compound	space group	case	functional	remark	volume per atom [Å³ per atom]	experiment
ordered Au3Ga0.5Al0.5F6	R-3m	-	MACE-MPA-0 (machine-learned potential)	-	15.3	-
In2GaAsSb2	P3m1	uniaxially strained by +2% along [1-100]	PET-OMat-S (machine-learned potential)	-	32.4	-
matlockite (PbFCl)	P4/nmm	under biaxial strain of -1.5% in the (001) plane	DFT-LDA	-	19.0	unstrained PbFCl (P4/nmm): volume = 20.32 Å³/atom (diffraction)
selenium	Pm-3m	-	vdW-DF-cx	-	23.2	Se (P21/c): volume = 30.28 Å³/atom (diffraction)
GeSi3	Cm	-0.5% uniaxial strain along [100]	SevenNet-l3i5 (machine-learned potential)	-	21.1	-
RuNiAl2 intermetallic	P4/mmm	-	SevenNet-0 (machine-learned potential)	-	13.0	-
palladium cobalt silicide Pd3Co5Si8	Cm	-	DFT (PBE)	-	13.0	-
MgAg2 intermetallic	Immm	-	PET-OMat-S (machine-learned potential)	doubtful	18.2	-
HgSiN2	P3m1	under biaxial strain of -2.4% in the (11-20) plane	MACE-MPA-0 (machine-learned potential)	-	12.3	-
GeSi5	I-4m2	at 1 GPa	DFT (PBEsol)	-	20.2	-
scandium aluminum phosphide Sc5Al2P7	C2/m	under biaxial strain of +1% in the (010) plane	PET-OMAD-S (machine-learned potential)	-	17.9	-
Ag3Cu3Sn2 intermetallic	P-6m2	-	DFT (PBEsol)	-	16.1	-
L10 AuNi	-	-	WC	-	13.8	-
gold	Fm-3m	under biaxial strain of -2.25% in the (001) plane	EAM (force field)	-	16.9	unstrained Au (Fm-3m): volume = 16.88 Å³/atom (293 K, diffraction)
monoclinic hafnium dioxide	-	uniaxially strained by +3% along [010]	DFT (PBE)	-	11.7	unstrained HfO2 (P21/c): volume = 11.53 Å³/atom (diffraction)
FePbGeTaO6	F-43m	-	PET-OMat-S (machine-learned potential)	-	12.3	-
wurtzite ZnO	P63mc	-	LAK	-	12.3	volume = 11.80 Å³/atom (diffraction)
Ge13Si	R3m	under biaxial strain of +3% in the (10-10) plane	SevenNet-l3i5 (machine-learned potential)	-	24.3	-
SnSi5C6	P3m1	under biaxial strain of -2.4% in the (0001) plane	PET-OMat-S (machine-learned potential)	-	10.9	-
hafnium vanadium oxide HfVO4	Cmmm	-	DFT (PBE)	-	11.4	-
ruthenium cobalt platinum silicide RuCo2PtSi8	P4/mmm	-	MACE-MPA-0 (machine-learned potential)	-	14.2	-
ruthenium cobalt platinum silicide RuCoPtSi6	Imm2	-	SevenNet-l3i5 (machine-learned potential)	-	14.6	-
Rb4HfPtBr12	P-3m1	-	DFT (PBEsol)	-	33.3	-
ordered GaSb0.5As1.5	Imm2	-	PET-MAD-S 1.6 (machine-learned potential)	-	24.5	-
rutile titania	P42/mnm	-	DFT (PBE)	-	10.7	volume = 10.40 Å³/atom (diffraction)
Hf4TiN5	R-3m	-	SevenNet-l3i5 (machine-learned potential)	-	11.3	-
gallium indium oxide GaInO3	R32	-	MACE-MPA-0 (machine-learned potential)	-	11.6	GaInO3 (P63/mmc): volume = 11.42 Å³/atom (diffraction)
c-boron phosphide	-	-	GFN1-xTB (tight binding)	-	12.0	volume = 11.77 Å³/atom (diffraction)
zinc blende ZnS	F-43m	under biaxial strain of -2% in the (001) plane	PET-OMAD-S (machine-learned potential)	-	18.9	unstrained ZnS (F-43m): volume = 19.78 Å³/atom (diffraction)
SnGeSi	Pmm2	uniaxially strained by +1.5% along [001]	SCAN	-	25.7	-
ordered In0.5Ga1.5NAs	Pm	under biaxial strain of +0.75% in the (001) plane	PET-MAD-S 1.6 (machine-learned potential)	-	17.7	-
griceite (lithium fluoride)	-	-	DFT (PBEsol)	-	8.0	volume = 8.17 Å³/atom (diffraction)